Calculated properties

r²SCAN gives the Sc-Ir-Cu compound Sc4IrCu3 [P4/mmm] a density of states within about 0.4 eV of the Fermi level of 0.639 states/eV per atom.
r²SCAN gives lanthanum diselenide [P4/nmm] a density of states within about 0.2 eV of the Fermi level of 0.155 states/eV per atom.
HSE predicts that delafossite silver indium oxide (biaxial ε∥ = -3%, (11-20) plane) has a lattice constant a of 3.251 Å, a lattice constant c of 18.34 Å, a density of 7.350 g/cm³, a mean distance to the nearest neighbour of 2.056 Å, a shortest distance from In to its first shell of neighbours of 2.130 Å and a longest distance from In to its first shell of neighbours of 2.180 Å. Measurements on unstrained AgInO2 (3-layer polytype, R-3m) find a = 3.277, c = 18.887 Å (powder XRD).
HSE06+D3(BJ) gives C14H12N2S4 [P-1] a calculated band gap of 1.60 eV.
r²SCAN predicts that BCuSSe [Cc] (8 GPa) has a hole mass (harmonic mean over directions) of 0.371 m_e.
SevenNet-0 (machine-learned potential) predicts that Ta2SnSe4 (tantalum tin selenide) [Imm2] (biaxial ε∥ = +1.2%, (100) plane) has an energy relative to the unstrained cell of 1.628 meV/atom and a mean in-plane stress, positive in tension of 0.859 GPa.
r2SCAN+rVV10 predicts that the Ti-V-Mo-Co compound Ti3V3MoCo [Fmmm] has a density of states within about 0.4 eV of the Fermi level of 1.127 states/eV per atom and an energy relative to the R-3 order of 11.06 meV/atom.
rVV10 predicts that C4H3N3 [Pc] (remark: without LO-TO splitting) has a highest zone-center phonon of 3190 cm-1.